formula; space group; system; method; remark; result; observed
ordered GaTe₀.₅Se₀.₅; P3m1; at 2 gigapascals; HSE06@PBE; -; calculated smallest direct gap 0.767 eV; GaTe0.5Se0.5 (alloy, monoclinic, C2/m): band gap 1.8 eV (nanostructure, photoluminescence)
MgSnO2; P4/nmm; -; rVV10; -; calculated smallest direct gap 1.760 eV; -
Hf₃Mo₃C₂N₄; P-3m1; -; DFT-PBEsol; -; formation energy -0.55 eV per atom; -
FeB-type TiSi; Pnma; +2% uniaxial strain along [001], other dimensions held; DFT-PBEsol; -; "density of states within about 0.2 eV of the Fermi level 0.322 states/eV per atom; energy relative to the unstrained cell 5.468 meV/atom; uniaxial stress, positive in tension 6.101 GPa"; -
Cd2SeTe; P3m1; -0.8% biaxial strain in the (0001) plane; PET-OMat-S (machine-learned potential); -; lowest optical phonon at the zone centre (negative if imaginary) 30.87 cm⁻¹; -
CoNi₃Si₈; Pmmm; -; GFN1-xTB (tight binding); -; volume 14.5 Å³ per atom; -
LaScAl₂O₆; R3; -; MACE-MPA-0+D3(BJ) (machine-learned potential); -; bulk modulus 185 GPa; -
ideal beta-cristobalite GeO₂; Fd-3m; -; DFT-PBEsol; -; volume 21.5 Å³ per atom; GeO2 (P42/mnm): volume 9.21 Å³/atom (diffraction)
WMoSe2Te2; P3m1; -; PBE0; -; calculated band gap 1.67 eV; -
Fe₂NiB₃; Cmcm; -; DFT (r2SCAN); -; net magnetic moment 0.43 μB per atom; -
ordered Mg₀.₂₅Zn₀.₇₅S₀.₂₅Se₀.₇₅; Pm; +2% equibiaxial strain in (001); DFT (r2SCAN); -; mean electron effective mass 0.16 electron masses; -
Ta₂O₅; Pmmn; uniaxial strain ε = -0.75% along [010]; DFT-PBE; -; "hole mass (harmonic mean over directions) 2.369 m_e; energy relative to the unstrained cell 0.587 meV/atom; uniaxial stress, positive in tension -1.736 GPa"; -
NiO; R-3m; +2% biaxial strain in the (0001) plane; DFT-PBEsol; -; "largest spin moment on one atom 1.326 μB; energy relative to the unstrained cell 4.886 meV/atom; mean in-plane stress, positive in tension 4.944 GPa"; unstrained NiO (rhombohedral, R-3m): ordered moment 2 μB (for Ni, neutron diffraction)
AlCoO₃; Pm-3m; -; DFT-PBEsol; -; net magnetic moment 0.16 μB per atom; -
D022 TiAl₃; -; -; DFT-PBEsol; -; bulk modulus 112 GPa; bulk modulus 105.6 GPa (tI8, polycrystal, average of single-crystal constants)
Al₄Nb₃C₆; R-3m; -; PET-OMat-S (machine-learned potential); -; volume 11.5 Å³ per atom; -
K₂TlScBr₆; Fm-3m; -; DFT-PBEsol; -; mean electron effective mass 1.03 electron masses; -
Ga₆P₅As; Pmm2; -0.8% equibiaxial strain in (100); PBEsol+D3(BJ); -; "energy relative to the unstrained cell 1.610 meV/atom; mean in-plane stress, positive in tension -1.508 GPa"; -
SnSeTe; P6₃mc; -; PET-OMAD-S (machine-learned potential); doubtful: it includes the strain energy of another functional's geometry; formation energy -0.09 eV per atom; -
ordered AlP₀.₅As₀.₅; R3m; -1.2% equibiaxial strain in (11-20); PBE0@PBE; -; calculated band gap 2.55 eV; -
TiCr₃S₆; R3; -; DFT (r2SCAN); doubtful; volume 17.4 Å³ per atom; -
L10 FeNi; P4/mmm; at 10 GPa; DFT (r2SCAN); -; net magnetic moment 1.71 μB per atom; Fe0.5Ni0.5 (alloy, Fm-3m) at ambient pressure: saturation moment per atom 1.69 μB (experimental value quoted from Swartzendruber et al.)
PbC₂SiO₈; P3m1; -; DFT (r2SCAN); doubtful; density of states within about 0.4 eV of the Fermi level 0.546 states/eV per atom; -
ordered In₀.₅GaAl₀.₅O₃; R3; -; PBE+D3(BJ); doubtful; hole mass (harmonic mean over directions) 1.596 m_e; -
Li2AuP; P63/mmc; +2.4% biaxial strain in the (0001) plane; PBE+D4; without LO-TO splitting; highest zone-center phonon frequency 466 cm⁻¹; -
Sc₅N₄P; R-3m; +1.5% equibiaxial strain in (11-20); MACE-MPA-0 (machine-learned potential); -; "energy relative to the unstrained cell 6.040 meV/atom; mean in-plane stress, positive in tension 4.899 GPa"; -
ZrN; P6₃/mmc; uniaxial strain ε = -0.75% along [11-20]; DFT (LDA); -; mean transverse strain 0.169 %; -
LiH; Fm-3m; -; DFT-PBE; -; volume 8.2 Å³ per atom; volume 8.45 Å³/atom (diffraction)
Be₃InPSb₂; P-6m2; -; MACE-MPA-0 (machine-learned potential); -; formation energy 0.08 eV per atom; -
In₂Ga₃N₂As₃; Imm2; uniaxial strain ε = +1% along [100]; r²SCAN+D3(BJ); -; volume 19.3 Å³ per atom; -
NaRb3H4; Pmmm; -; DFT (LDA); without LO-TO splitting; highest zone-center phonon frequency 844 cm⁻¹; -
WMoCuAl5; P4/mmm; -; PW91; -; calculated band gap 0.00 eV; -